Q: What does r2SCAN+U give for PbFeF5 (C2/c)?
A: The calculated minimum direct energy gap is 2.88 eV and the calculated E_gap with SO coupling is 2.85 eV.

Task: estimate the r2SCAN+rVV10 result for orthorhombic Al2Te5 (Cmc21, orthorhombic).
Answer: calculated minimum direct energy gap 1.45 eV and calculated E_gap with SO coupling 1.12 eV

Q: What does HSE06 hybrid DFT give for triclinic Bi2Te7Cl8 (P-1, triclinic)?
A: The calculated minimum direct energy gap is 1.08 eV, the calculated E_gap with SO coupling is 0.98 eV and the calculated min. direct gap (incl. SOC) is 0.98 eV.

Task: estimate the HSE06 hybrid DFT result for monoclinic protactinium(V) oxide (C2/c, monoclinic).
Answer: calculated minimum direct energy gap 4.82 eV, calculated E_gap with SO coupling 4.15 eV and calculated min. direct gap (incl. SOC) 4.48 eV

Q: What does HSE06 hybrid DFT give for rhombohedral SrGe2P2 (R-3m, rhombohedral)?
A: The calculated minimum direct energy gap is 0.20 eV, the calculated E_gap with SO coupling is 0.05 eV and the calculated min. direct gap (incl. SOC) is 0.19 eV.

Q: What does r2SCAN+U+rVV10 give for tetragonal Mn2K3I2Cl5 (I4/mmm, tetragonal)?
A: The calculated minimum direct energy gap is 4.26 eV and the calculated E_gap with SO coupling is 3.98 eV.

Q: What does HSE06 hybrid DFT give for SiO2 (Cmcm)?
A: The calculated minimum direct energy gap is 7.26 eV and the calculated E_gap with SO coupling is 7.26 eV.
Experimentally, SiO2 (P42/mnm) has an optical gap of 8.75 eV (single crystal, 290 K, optical absorption threshold). Experimentally, SiO2 (phase not stated) has a band gap of 9.0 eV (300 K).

Q: What does r2SCAN+rVV10 give for monoclinic HgLiNaTe2 (C2/m, monoclinic)?
A: The calculated minimum direct energy gap is 1.06 eV and the calculated E_gap with SO coupling is 0.70 eV.

Q: What does r2SCAN meta-GGA give for monoclinic NaHI2O6 (C2/c, monoclinic)?
A: The calculated minimum direct energy gap is 3.71 eV and the calculated E_gap with SO coupling is 3.68 eV.

Task: estimate the HSE06 hybrid DFT result for orthorhombic UPtNaS3 (Cmcm, orthorhombic).
Answer: calculated minimum direct energy gap 1.25 eV

Q: What does HSE06 hybrid DFT give for Rb4Ba2SnP4 (Cc)?
A: The calculated minimum direct energy gap is 1.39 eV, the calculated E_gap with SO coupling is 1.39 eV and the calculated min. direct gap (incl. SOC) is 1.39 eV.

Q: What does HSE06 hybrid DFT give for tetragonal AgCs5O2Se (P4/mmm, tetragonal)?
A: The calculated minimum direct energy gap is 2.39 eV and the calculated E_gap with SO coupling is 2.34 eV.

Q: What does HSE06 hybrid DFT give for trigonal V2ZrBaO8 (P-3m1, trigonal)?
A: The calculated minimum direct energy gap is 4.55 eV and the calculated E_gap with SO coupling is 4.53 eV.

Q: What does HSE06 hybrid DFT give for monoclinic YTmTl2Se4 (P2/m, monoclinic) (remark: 4f levels left out)?
A: The calculated minimum direct energy gap is 1.86 eV, the calculated E_gap with SO coupling is 1.49 eV and the calculated min. direct gap (incl. SOC) is 1.81 eV.

Task: estimate the HSE06 hybrid DFT result for Na3BO3 (P21/c).
Answer: calculated minimum direct energy gap 4.93 eV and calculated E_gap with SO coupling 4.83 eV

Q: What does HSE06 hybrid DFT give for monoclinic Mn3CuCl8 (C2/m, monoclinic)?
A: The calculated minimum direct energy gap is 1.80 eV.

Q: What does r2SCAN+rVV10 give for rhombohedral CuPCl (R-3m, rhombohedral)?
A: The calculated minimum direct energy gap is 0.79 eV.

Q: What does HSE06 hybrid DFT give for monoclinic BiRb2F7 (C2/c, monoclinic)?
A: The calculated minimum direct energy gap is 4.31 eV, the calculated E_gap with SO coupling is 4.35 eV and the calculated min. direct gap (incl. SOC) is 4.35 eV.

Q: What does HSE06 hybrid DFT give for monoclinic InSbSe (Cm, monoclinic)?
A: The calculated minimum direct energy gap is 1.95 eV, the calculated E_gap with SO coupling is 1.44 eV and the calculated min. direct gap (incl. SOC) is 1.84 eV.

Q: What does HSE06 hybrid DFT give for rhombohedral FeYSr3O6 (R-3c, rhombohedral)?
A: The calculated minimum direct energy gap is 3.42 eV.

Task: estimate the r2SCAN+rVV10 result for K3ZnIn3Br8 (R-3m).
Answer: calculated minimum direct energy gap 3.06 eV

Q: What does HSE06 hybrid DFT give for Ba5Bi5O13 (C2)?
A: The calculated minimum direct energy gap is 0.99 eV, the calculated E_gap with SO coupling is 0.97 eV and the calculated min. direct gap (incl. SOC) is 0.97 eV.

Task: estimate the HSE06 hybrid DFT result for orthorhombic VMnKS3 (Cmcm, orthorhombic).
Answer: calculated minimum direct energy gap 1.26 eV

Q: What does HSE06 hybrid DFT give for tetragonal TiCu2Ag2S4 (I-42m, tetragonal)?
A: The calculated minimum direct energy gap is 2.77 eV and the calculated E_gap with SO coupling is 2.48 eV.